Calculated properties

When Ti5V2N8 (C2/m) is calculated with r2SCAN-L, the volume per atom is 9.7 Å^3/atom.
When the (010) face of Co2MnAs (Cmcm) is calculated with r2SCAN meta-GGA, the work function Φ is 3.85 eV.
When pyrite-type platinum pernitride is calculated with r2SCAN meta-GGA, the shear elastic modulus is 205 GPa and the Young's modulus is 506 GPa.
We ran r2SCAN+U+rVV10 on NaCu2VO4 (I-42m) and found that its formation energy is -1.65 eV/atom.
We ran r2SCAN meta-GGA on ZrCo2Rh5 (P4/mmm) and found that its mass density is 10.75 g/cc, its atomization energy per atom is 5.61 eV/atom and its DOS at EF is 0.803 per eV per atom.
We ran r2SCAN meta-GGA on Ni2Li7N3 (P-3m1) and found that its volume per atom is 10.7 Å^3/atom.
When Cs2Pd3Se4 (Fmmm) is calculated with HSEsol, the calculated min. direct gap is 2.15 eV, the mass density is 5.83 g/cc and the energy above the convex hull of competing phases is -102 meV per atom.
When Zn3CrP4 (Pca21) is calculated with r2SCAN+rVV10, the volume per atom is 16.6 Å^3/atom.
When K2O (potassium oxide) (Pnma) is calculated with DFT (PBEsol), the total magnetic moment per atom is 0.00 μB/atom.
We ran r2SCAN+U on TiNi3O5 (P3) and found that its volume per atom is 9.8 Å^3/atom.
When AlN (aluminum nitride) (F-43m) is calculated with DD-r2SCANH, the bandgap difference (lowest direct − fundamental, DD-r2SCANH) is 1.00 eV.
When Ge2TeS6 (P21/c) is calculated with r2SCAN+rVV10, the total magnetic moment per atom is 0.00 μB/atom.
When Cu3GdO3 (P2/c) is calculated with r2SCAN+rVV10, the volume per atom is 14.2 Å^3/atom.
We ran DFT (PBEsol) on inverse spinel nickel aluminate (P4122) and found that its formation energy is -2.38 eV/atom. Experimentally, NiAl2O4 (Fd-3m) has a formation enthalpy of -1915.9 kJ/mol (298 K).
We ran r2SCAN+U on Mg2CoO4 (Imma) and found that its formation energy is -2.12 eV/atom.
When ZrO2 (zirconia) (I4/m) is calculated with r2SCAN meta-GGA, the volume per atom is 16.2 Å^3/atom. In the lab, ZrO2 (P21/c) shows a volume of 11.72 Å³/atom (diffraction).
We ran r2SCAN meta-GGA on Fe2Nb4Ge (Cmmm) and found that its volume per atom is 15.5 Å^3/atom.
We ran G0W0 with spin-orbit coupling on SnSe (I4/m) and found that its calculated energy band gap is 1.54 eV. In experiments on SnSe (orthorhombic (GeS-type, Pnma)), the band gap is 0.99 eV (single crystal, 20 K, x-polarised optical absorption).
We ran PBEsol+DMFT at 600 K with a fixed double counting on Bi5MoZr10 (I422) and found that its DMFT magnetic-ion character of the band-edge states (lesser of the two edge values, 0 if there is no gap or a broad band defines it) is 0.00 %.
We ran r2SCAN meta-GGA on In2Sr (P63/mmc) and found that its bulk modulus B0 is 39 GPa.
When MnRuGa2 (Fm-3m) is calculated with r2SCAN meta-GGA, the volume per atom is 13.8 Å^3/atom.
We ran r2SCAN+rVV10 on GeTaS4 (P21/m) and found that its magnetisation μ0M is 0.00 T, its magnitude of the spin polarisation of the Fermi-level density of states is 0.00 % and its energy of the lowest non-ferromagnetic order relative to the ferromagnetic state is -28 meV per magnetic atom.
We ran r2SCAN meta-GGA on Cd2BeO3 (Pmc21) and found that its volume per atom is 11.1 Å^3/atom.
We ran r2SCAN+rVV10 on Sb2Si3S6 (P-1) and found that its mass density is 2.89 g/cc, its energy above the convex hull of competing phases is 31 meV per atom and its atomization energy per atom is 4.09 eV/atom.